{"formula": "MgRh4Sn3", "sg": "I4/mmm", "xc": "r2SCAN", "remark": "metallic, and in good metals electrons carry most of the heat", "bulk over shear modulus": 3.07, "longitudinal sound speed [km/s]": 4.76, "transverse sound speed [km/s]": 2.27, "mean sound speed [km/s]": 2.55, "Debye temperature [K]": 299, "minimum lattice thermal conductivity [W/(m K)]": 0.80}
{"formula": "La2PdCu2", "sg": "C2/m", "xc": "r2SCAN", "reflectance (450 nm) [%]": 42, "reflectance (550 nm) [%]": 47, "reflectance (633 nm) [%]": 58, "reflectance (650 nm) [%]": 61}
{"formula": "LuCuS2", "sg": "Pnma", "xc": "HSE06", "calculated least direct gap [eV]": 2.78, "calculated band gap with spin-orbit coupling [eV]": 2.70}
{"formula": "Al2(B3O7)(OH)", "sg": "Pnma", "xc": "r2SCAN", "nearest neighbours (H–O) [Å]": 0.97, "nearest neighbours (B–O) [Å]": 1.33, "nearest neighbours (Al–O) [Å]": 1.75}
{"formula": "Sc3Al4", "sg": "Immm", "xc": "r2SCAN", "mean Bader basin volume (Sc) [Å³]": 13.3, "mean Bader basin volume (Al) [Å³]": 23.8}
{"formula": "AuIrS4", "sg": "P2/m", "xc": "HSE06", "calculated least direct gap [eV]": 1.56, "calculated band gap with spin-orbit coupling [eV]": 1.17, "calculated least direct gap with spin-orbit coupling [eV]": 1.59}
{"formula": "CdBr2·2H2O", "sg": "C2/m", "xc": "r²SCAN+rVV10", "nearest neighbours (O–H) [Å]": 0.97, "nearest neighbours (Cd–O) [Å]": 2.29, "nearest neighbours (H–Br) [Å]": 2.40}
{"formula": "Ca2PtPuO6", "sg": "C2/m", "xc": "r2SCAN", "net moment [μB/atom]": 0.00}
{"formula": "Rb3NbPo2Se2", "sg": "Fmm2", "xc": "r²SCAN+rVV10", "electron density of states mass [m_e]": 1.1, "effective density of conduction states at 300 K [per cm³]": 3e+19, "distance to the next conduction band [eV]": 0.11, "hole mass [m_e]": 0.92, "hole density of states mass [m_e]": 1.2, "effective density of valence states at 300 K [per cm³]": 3.3e+19}
{"formula": "C10H16N2O4", "sg": "P21/c", "xc": "HSE06", "calculated least direct gap [eV]": 4.47, "calculated band gap with spin-orbit coupling [eV]": 4.39}
{"formula": "BiCr2TaO8", "sg": "Cmmm", "xc": "r²SCAN+U", "mean Bader basin volume (Bi) [Å³]": 12.7, "mean Bader basin volume (Cr) [Å³]": 7.9, "mean Bader basin volume (Ta) [Å³]": 8.9, "mean Bader basin volume (O) [Å³]": 12.3}
{"formula": "C10H5F4MnO2", "sg": "P-1", "xc": "r²SCAN+rVV10", "shear modulus [GPa]": 4.8, "Young's modulus [GPa]": 12.7, "Poisson ratio": 0.34, "density [g/cm³]": 2.05, "hydrostatic bulk modulus [GPa]": 12.6, "universal anisotropy index": 2.5}
{"formula": "La3RhIn", "sg": "C2/m", "xc": "r2SCAN", "states at the Fermi level per eV per atom of its element (La 5d)": 0.91, "states at the Fermi level per eV per atom of its element (La 4f)": 0.095, "states at the Fermi level per eV per atom of its element (Rh 4d)": 0.18, "states at the Fermi level per eV per atom of its element (In 5s)": 0.047, "states at the Fermi level per eV per atom of its element (In 5p)": 0.60}
{"formula": "Cu2PtSi", "sg": "Immm", "xc": "r2SCAN", "field gradient Vzz (Cu) [×10²¹ V/m²]": -1.44, "field gradient's asymmetry (Cu)": 0.37, "quadrupole coupling size (Cu) [MHz]": 7.68, "highest NQR line (Cu) [MHz]": 3.93, "field gradient Vzz (Si) [×10²¹ V/m²]": 2.52, "field gradient's asymmetry (Si)": 0.38}
{"formula": "Hf2Mn3Si", "sg": "C2/m", "xc": "r2SCAN", "elastic constant (C11) [GPa]": 228, "elastic constant (C12) [GPa]": 44.4, "elastic constant (C13) [GPa]": 42.5, "elastic constant (C22) [GPa]": 276, "elastic constant (C23) [GPa]": 22.3, "elastic constant (C33) [GPa]": 275}
{"formula": "C7H5AlCl2O2", "sg": "P-1", "xc": "r²SCAN+rVV10", "distance to the next valence band [eV]": 0.09}
{"formula": "NaCuIn2Te4", "sg": "I-4", "xc": "r²SCAN+rVV10", "electron density of states mass [m_e]": 0.11, "effective density of conduction states at 300 K [per cm³]": 9.4e+17, "distance to the next conduction band [eV]": 1.35, "hole mass [m_e]": 0.86, "hole density of states mass [m_e]": 1.3, "effective density of valence states at 300 K [per cm³]": 3.9e+19}
{"formula": "Y2CoGa8", "sg": "P4/mmm", "xc": "r2SCAN", "remark": "metallic, and in good metals electrons carry most of the heat", "electronic thermal conductivity by Wiedemann Franz at 300 K [W/(m K)]": 34, "bulk over shear modulus": 1.66, "longitudinal sound speed [km/s]": 4.79, "transverse sound speed [km/s]": 2.77, "mean sound speed [km/s]": 3.07, "Debye temperature [K]": 351, "minimum lattice thermal conductivity [W/(m K)]": 0.84, "experiment": "Debye temperature 349 K (tetragonal, single crystal, calorimetric, heat capacity)"}
{"formula": "ScZn4Al", "sg": "C2/m", "xc": "r2SCAN", "plasma frequency [eV]": 5.85, "rms Fermi velocity [×10⁵ m/s]": 8.50, "resistivity times mean free path [×10⁻¹⁶ Ω m²]": 12.6, "lowest plasma frequency [eV]": 5.25, "highest plasma frequency [eV]": 6.90, "resistivity times mean free path along best axis [×10⁻¹⁶ Ω m²]": 10.1}
{"formula": "C13H15N3O2", "sg": "P-1", "xc": "r²SCAN+rVV10", "mean electron mass [m_e]": 29.00}
{"formula": "C15H17Br2FeN2O3", "sg": "P-1", "xc": "r²SCAN+rVV10", "electrons per atom (filled shells, N 2p)": 3.5, "band centre from the valence band top (filled shells, N 2p) [eV]": -5.34, "electrons per atom (filled shells, H 1s)": 0.7, "band centre from the valence band top (filled shells, H 1s) [eV]": -6.06, "electrons per atom (filled shells, Fe 3d)": 5.8, "band centre from the valence band top (filled shells, Fe 3d) [eV]": -4.15}
{"formula": "Cu2Mn3O8", "sg": "C2/m", "xc": "r²SCAN+U", "electron density of states mass [m_e]": 1.8, "effective density of conduction states at 300 K [per cm³]": 5.8e+19, "distance to the next conduction band of its spin [eV]": 1.01, "distance to the conduction bottom of the other spin [eV]": 1.64, "hole mass [m_e]": 7.2, "hole density of states mass [m_e]": 9.4}
{"formula": "YZnGe", "sg": "P-6m2", "xc": "r2SCAN", "energy of formation [eV/atom]": -0.75}
{"formula": "Ce2Br5", "sg": "P21/m", "xc": "r²SCAN+U", "elastic constant (C46) [GPa]": -3.5}